Simulation summary

Compound  Symmetry  Method  Remark  E_f [eV atom⁻¹]  lab value
NbWS₄  P-6m2  LDA  doubtful: it includes the strain energy of another functional's geometry  -1.22  -
Ru₂CoIrSi₈  R-3m  r2SCAN  doubtful: it includes the strain energy of another functional's geometry  -0.35  -
GeWO5  Amm2  LDA  doubtful: it includes the strain energy of another functional's geometry  -2.01  -
PdSeTe  P3m1  PBE+D3(BJ)  -  -0.33  -
HfSn₃S₈  R-3m  r2SCAN  -  -0.80  -
SiPb  I-4m2  PBEsol  doubtful: it includes the strain energy of another functional's geometry  0.50  -
BaPdZnAs₂  C2/m  PBE  -  -0.67  -
tin dioxide  I-42d  r2SCAN  -  -1.40  SnO2 (rutile, P42/mnm): formation enthalpy = -138.8 kcal/mol
LuSi₂NbO₈  I-4m2  LDA  -  -3.25  -
CaSnPb₂  P4/mmm  LAK  doubtful: it includes the strain energy of another functional's geometry  -0.24  -
alpha-quartz SiO2  P3121  LDA  doubtful: it includes the strain energy of another functional's geometry  -3.15  formation enthalpy = -910.9 kJ/mol (298 K, Kubaschewski thermochemical tables)
Fe₄GeSi₃  R3  PBE  doubtful: it includes the strain energy of another functional's geometry  -0.35  -
BTaC₂  R3m  revPBE  doubtful: it includes the strain energy of another functional's geometry  0.51  -
AuGaAlSb₃  Imm2  PW91  -  0.00  -
CaSnH₄  P-6m2  PBEsol  doubtful: it includes the strain energy of another functional's geometry  -0.13  -
Cs₂PdAgF₆  Fm-3m  LDA  -  -2.24  -
Ga₆N₅As  Cm  PBEsol  -  -0.34  -
TiNb₂N₃  P-3m1  PET-OMAD-S (machine-learned potential)  -  -1.45  -
VIrSi  P-62m  PET-OMat-S (machine-learned potential)  -  -0.61  -
GeSi₄C₅  R3m  PBEsol  doubtful: it includes the strain energy of another functional's geometry  -0.08  -
Ba₂BiNbO₆  P4/mmm  PBE  -  -2.31  -
FeNi₃ZnAl₃  P4mm  PET-OMat-S (machine-learned potential)  -  -0.49  -
SnGeSiO₆  P2  WC  doubtful: it includes the strain energy of another functional's geometry  -1.85  -
BaCaZr₂O₆  Fm-3m  PBE  -  -3.22  -
NaCr₂O₄  Imma  PBEsol  not the ground state  -1.93  -
Pb₂HfTiO₆  P4mm  MS2  doubtful: it includes the strain energy of another functional's geometry  -2.43  -
BaPbTi2O6  Amm2  PBE  -  -2.83  -
SrEuMg4Sb4  P2/m  PBEsol  -  -0.76  -
neodymium hexaboride  Pm-3m  PBE  -  -0.53  formation enthalpy = -327 kJ/mol (at 298 K)
WTiC2  R-3m  PBE  -  -0.49  -
WMoSe₄  Pmn2₁  r2SCAN  doubtful: it includes the strain energy of another functional's geometry  -0.56  -
Sr₂H₃NO₆  P-62m  PBEsol  -  -1.68  -